First-principles data

the iron hafnium germanide Fe$_{2}$HfGe (space group No. 225) was studied in r2SCAN+rVV10, where its electron effective mass in the lightest direction equals 1.76 m₀, its heaviest principal electron mass equals 1.76 m₀, its CB to CB+1 separation ΔE at the CBM k-point equals 0.34 eV, its minimum energy separation to the next conduction band for states near the CBM equals 0.00 eV, its energy separation between the CBM and the opposite-spin conduction band edge equals 0.00 eV and its lowest hole effective mass in any crystal direction equals 0.44 m₀.
the yttrium scandium oxide Y$_{3}$ScO$_{6}$ (space group No. 148) was studied in r2SCAN meta-GGA, where its bulk modulus equals 156 GPa.
ZrOS (space group No. 198) was studied in HSE06 hybrid DFT, where its calculated energy band gap equals 3.52 eV.
La$_{3}$Ti$_{2}$Ge$_{4}$N$_{11}$ (space group No. 75) was studied in r2SCAN meta-GGA, where its ΔE$_{f}$ equals -1.01 eV/atom.
CuAl$_{5}$ intermetallic (space group No. 63) was studied in r2SCAN meta-GGA, where its average interband ε$_{2}$ from 800 to 2500 nm equals 110.3, its volume-normalized absorption cross-section of a small spherical particle in water, averaged over λ = 700–1350 nm equals 1.0 μm² per μm³ and its volume-normalized absorption cross-section of a small spherical particle in water, averaged over λ = 400–700 nm equals 3.6 μm² per μm³.
Within r2SCAN meta-GGA, a (10$\bar{1}$0)-oriented Sc$_{3}$H$_{2}$S$_{2}$ surface (space group No. 166) is found to have a surface energy σ of 1.20 J m⁻².
the molybdenum rhenium silicide MoRe$_{3}$Si$_{4}$ (space group No. 146) was studied in r2SCAN meta-GGA, where its density equals 11.61 g/cm³, its E$_{hull}$ (compound itself excluded from the hull) equals 65 meV per atom, its cohesive energy (E$_{coh}$) equals 6.17 eV/atom and its DOS at E$_{F}$ equals 0.61 per eV per atom.
Within Boltzmann equation in r2SCAN, TbOCl (space group No. 129) is found to have a relative coherence contribution to the lattice thermal conductivity at 300 K (r2SCAN) of 3.00 %, a ratio of maximum to minimum directional lattice thermal conductivity at 300 K from the Boltzmann transport equation with the r2SCAN functional of 4.85, a lowest directional κ$_{L}$ at 300 K (r2SCAN, phonon BTE) of 1.57 W/(m·K), a mode-averaged phonon linewidth normalized by frequency at 300 K with the r2SCAN meta-GGA of 2.2 % and a lattice thermal conductivity (κ$_{xx}$ + κ$_{yy}$ + κ$_{zz}$)/3 at 300 K (r2SCAN, BTE) of 5.61 W/(m·K).
Within r2SCAN meta-GGA, LiPdGa$_{2}$ intermetallic (space group No. 225) is found to have an electrical resistivity of a square nanowire 8 nm wide at 300 K (r2SCAN) of 21.3 micro-ohm cm.
A (01$\bar{1}$2) slab of hafnium zirconium nitride HfZr$_{5}$N$_{8}$ (space group No. 166) was studied in r2SCAN meta-GGA (remark: may be polar), where its surface energy σ equals 2.16 J m⁻².
Within HSE06 hybrid DFT, GaSe (space group Pnnm) is found to have a calculated direct gap E$_{g}$^dir of 2.16 eV and a calculated band gap including spin-orbit coupling of 1.72 eV. Experiment gives GaSe (2H epsilon layered hexagonal, P-6m2) a smallest direct gap of 2.02 eV (300 K, optical absorption). Experiment gives GaSe (phase not stated) a band gap of 2.09 eV (298 K).
the gold silicide AuSi (space group No. 51) was studied in r2SCAN meta-GGA, where its mean atomic volume equals 19.1 A^3/atom.
the cesium magnesium chloride Cs$_{2}$MgCl$_{4}$ (space group No. 227) was studied in DD-r2SCANH with spin-orbit coupling, where its minimum direct energy gap less the fundamental gap with the dielectric-dependent hybrid DD-r²SCANH equals 0.10 eV.
Within LDA against the same mixture relaxed again, the lead bismuth telluride Pb$_{4}$Bi$_{2}$Te (space group No. 166) (compare: mixture) is found to have an E(compound) − E(competing-phase mixture) in DFT-LDA of 62 meV per atom.
Within r2SCAN, from the Fermi surface, Sc$_{2}$NSe (space group No. 194) is found to have a ⟨ω$_{p}$⟩ of 3.51 eV.
Within r2SCAN meta-GGA, the tin antimonide Sn$_{5}$Sb$_{6}$ (space group No. 166) is found to have a bulk modulus of 52 GPa.